First-principles data

| crystal | symmetry | system | theory | remark | result | lab value |
|---|---|---|---|---|---|---|
| w-AsB | - | (10-10) plane strained biaxially by +0.5% | BEEF-vdW | - | cell volume per atom 14.2 A^3/atom | unstrained AsB (F-43m): volume 13.63 Å³/atom (diffraction) |
| CoHfPt2 | P4/mmm | - | HSE06 | - | computed band gap 0.00 eV | - |
| gamma-Ni2O4Si | - | (111) plane strained biaxially by +1.5% | rigid-ion Morse (force field) | - | strain-induced change in total energy 5.075 meV/atom; mean in-plane normal stress in the tension-positive convention 5.589 GPa | - |
| AsBrSr2 | R-3m | - | PBEsol | - | E_form -1.65 eV/atom | - |
| CaPd2Zr | P4/mmm | - | r2SCAN | doubtful | average band velocity magnitude at E_F 4.630 10⁵ m/s | - |
| NbO4Sc | C2/m | - | MS-PBEl | doubtful: it includes the strain energy of another functional's geometry | E_form -3.08 eV/atom | - |
| BeS | P4_2/mnm | (001) plane strained biaxially by +4.5% | r2SCAN | - | cell volume per atom 16.2 A^3/atom | - |
| CdKNaS2Se2Si | P1 | - | HISS | - | computed lowest direct band-gap energy E_dir 3.545 eV | - |
| scheelite-type MoO4Pb | - | under 12 GPa | r2SCAN | without LO-TO splitting | highest-frequency Γ mode without LO–TO splitting 901 cm-1 | MoO4Pb (tetragonal wulfenite, I41/a) at ambient pressure: highest zone-centre phonon 876 cm⁻¹ (powder, Raman spectroscopy) |
| AuF2 | Cmce | - | rVV10 | - | cell volume per atom 15.7 A^3/atom | - |
| CoGaNi2 | P4/mmm | - | r²SCAN+rVV10 | - | net magnetic moment μ 0.55 μ_B/atom | - |
| Cl5Cs2MoO | I4mm | - | r2SCAN | - | net magnetic moment μ 0.11 μ_B/atom | - |